Computed values

rhombohedral CsIrTe₂ in R3̄m, [0001] axis strained uniaxially by +0.75%; WC; calculated Eg^dir 0.909 eV
cubic calcium indium oxide in Fd3̄m, (001)-plane biaxial strain: -3.6%, cell clamped out of plane; DD-RSH-CAM; calculated Eg^dir 5.436 eV; vs experimental value: unstrained CaIn2O4 (orthorhombic, Pnma): band gap 3.88 eV (powder, diffuse reflectance)
orthorhombic GaAl₄N₅ in Imm2, ε = +1% along [100], all other strain components zero; SG4; calculated Eg^dir 3.030 eV
monoclinic In₃AlSb₂As₂ in C2, 2 GPa; vdW-DF-cx; calculated Eg^dir 0.277 eV